r2SCAN meta-GGA gives CdZn9 (space group Amm2) (at 10 GPa) a volume of 13.7 Å³ per atom.

DFT-LDA predicts that Ga3Ta (space group #139) (under biaxial strain of -1% in the (001) plane) has a volume of 14.8 Å³ per atom. In experiments on unstrained Ga3Ta (I4/mmm), the volume is 16.05 Å³/atom (diffraction).

r2SCAN meta-GGA predicts that Hf2CSi (space group #59) (P = 6 GPa) has a volume of 15.1 Å³ per atom.

AM05 gives cubic lead(II) titanate a volume of 12.0 Å³ per atom. When PbTiO3 (P4mm) is measured, the volume is 12.66 Å³/atom (90 K, diffraction).

DFT (PBEsol) gives NiCoFe2 (space group #51) (under biaxial strain of +1% in the (010) plane) a volume of 10.8 Å³ per atom.

MACE-MPA-0 (machine-learned potential) predicts that SnAu2Eu (space group #225) has a volume of 23.3 Å³ per atom.

MACE-MPA-0 (machine-learned potential) gives Al2NiTa (space group #119) a volume of 14.8 Å³ per atom.

DFT (PBEsol) predicts that PtRu3 (space group #25) has a volume of 13.7 Å³ per atom.

PET-MAD-S 1.6 (machine-learned potential) predicts that alpha-Zr (space group P63/mmc) (-2.4% biaxial strain in the (0001) plane) has a volume of 22.8 Å³ per atom. Measurements on unstrained Zr (P63/mmc) find a volume of 23.28 Å³/atom (diffraction).

DFT (PBEsol) gives Ti2SiGe3 (space group #5) a volume of 15.1 Å³ per atom.

DFT (PBEsol) predicts that NiInSb2 (space group #115) has a volume of 27.4 Å³ per atom.

DFT (PBEsol) gives Al5Ta (space group #164) a volume of 16.6 Å³ per atom.

DFT-LDA predicts that hexagonal GST147 has a volume of 29.5 Å³ per atom.

GFN1-xTB (tight binding) gives ZrSe2 (space group P-3m1) (at 3 GPa) (remark: doubtful: it relaxed to a cell whose proportions differ from the given one's by over 8%) a volume of 23.0 Å³ per atom.

DFT (PBEsol) gives Ta2Cr3NbC6 (space group Pmmm) a volume of 10.0 Å³ per atom.

rigid-ion Morse (force field) gives GeSiO4 (space group #109) (under biaxial strain of -1% in the (001) plane) a volume of 8.8 Å³ per atom.

CHGNet 0.3.0 (machine-learned potential) predicts that MoW3O12 (space group #8) has a volume of 14.5 Å³ per atom.

PBE+D4 gives AlCuNaS3 (space group #44) a volume of 17.7 Å³ per atom.

rev-vdW-DF2 predicts that PbSi3C3Sn (space group #156) (under biaxial strain of -0.8% in the (0001) plane) has a volume of 15.0 Å³ per atom.

DFT (PBE) predicts that Al2CuNi (space group #156) has a volume of 13.6 Å³ per atom.

DFT (PBEsol) gives Zn6MgO7 (space group #160) (under biaxial strain of +2% in the (0001) plane) a volume of 12.1 Å³ per atom.

r2SCAN meta-GGA predicts that AlSc2N3 (space group #164) (under uniaxial strain of +1.6% in the [0001] direction) has a volume of 10.5 Å³ per atom.

DFT (PBEsol) gives Ta4NbN5 (space group Amm2) (-2% biaxial strain in the (001) plane) a volume of 10.3 Å³ per atom.

r2SCAN meta-GGA predicts that AlGaP2 (space group #160) (P = 6 GPa) has a volume of 19.4 Å³ per atom.